Computed values

Experimentally, unstrained V2O5 (orthorhombic layered (Pmmn)) has an optical gap of 2.38 eV (optical reflectance). Calculations on α-vanadium pentoxide (biaxial ε∥ = +3%, (100) plane) with PBEsol0 yield a calculated Eg of 4.3 eV.

With DFT-HSE06, we obtain for Cs2LaBiS4 (P2/m) (keeping the Cs2LaBiSe4 lattice) a calculated Eg of 2.4 eV.

With HISS, we obtain for Ti3Cu (I4/mmm) a calculated Eg of 0.0 eV.

In experiments on unstrained YPtSb (F-43m), the band gap is 0.16 eV (high-temperature resistivity). Calculations on YPtSb (F-43m) (-1.5% uniaxial strain along [111]) with DFT-HSE06 yield a calculated Eg of 0.7 eV.

Calculations on Cs2SeSO5 (P1) with DFT-HSE06 yield a calculated Eg of 5.2 eV.

Calculations on VFeIrPt (Pmmm) with DFT-PBEsol (remark: doubtful) yield a calculated Eg of 0.0 eV.

Experiment gives LiNbO3 (R3c) an optical gap of 3.95 eV (taking the gap as indirect, at an unstated temperature, by optical absorption, on a near-stoichiometric single crystal). Calculations on ferroelectric lithium niobate with TM (remark: doubtful: the cell isn't fully relaxed) yield a calculated Eg of 3.7 eV.

Calculations on CaLaPd2As2 (P-3m1) (+3.6% uniaxial deformation along [11-20]) with HSE12s+SOC yield a calculated Eg of 0.0 eV.

With TPSSh, we obtain for Mg2In2I3BrCl2 (Fmmm) a calculated Eg of 2.8 eV.

With DFT-r2SCAN, we obtain for PdAuSn (F-43m) a calculated Eg of 0.0 eV.

In experiments on unstrained BiSeBr (Pnma), the optical gap is 1.5 eV (light polarised E parallel to c). Calculations on bismuth selenobromide (BiSeBr) (P21/m) (shear strain of +1.12% between the [010] and [100] directions) with HSE06+D3 yield a calculated Eg of 1.9 eV.

With DFT (LDA), we obtain for CdSiN2 (I-4m2) a calculated Eg of 0.0 eV.

Calculations on MgZn4S5 (I-4) (keeping the MgZn4Se5 lattice) with DFT-r2SCAN yield a calculated Eg of 2.3 eV.

Calculations on Y2Au2Al (Cmmm) with DFT-HSE06 yield a calculated Eg of 0.0 eV.

With DFT-HSE06, we obtain for LuNbO4 (I41/amd) (at 6 GPa) a calculated Eg of 5.6 eV.

With DFT-HSE06, we obtain for SrMg2In3Pd2 (Cm) a calculated Eg of 0.0 eV.

In the lab, unstrained Ti2S (Pnnm) shows a band gap of 0 eV (metallic, no gap). Calculations on Ti2S (P63/mmc) (keeping the Hf2S lattice) with r²SCAN+rVV10 yield a calculated Eg of 0.0 eV.

With DFT-HSE06, we obtain for NaAg3ZrSe4 (P-43m) (biaxial ε∥ = +2%, (111) plane) a calculated Eg of 2.1 eV.

With DFT-HSE06, we obtain for RbSbTe2 (R3m) a calculated Eg of 1.0 eV.

Calculations on RuPt (I41/amd) with HSE12s+SOC yield a calculated Eg of 0.0 eV.

Calculations on LiMgInO3 (Imm2) with ωB97X yield a calculated Eg of 9.1 eV.

With HSE06+D3(BJ), we obtain for Mo2W2Se7S (Cm) (-1.5% [001] uniaxial strain, lateral dimensions fixed) a calculated Eg of 1.4 eV.

With DFT-HSE06, we obtain for Li2ZnGeTe4 (I-4) a calculated Eg of 1.8 eV.

Calculations on LiCuAl2SeTe3 (P1) with DFT-PBEsol yield a calculated Eg of 1.5 eV.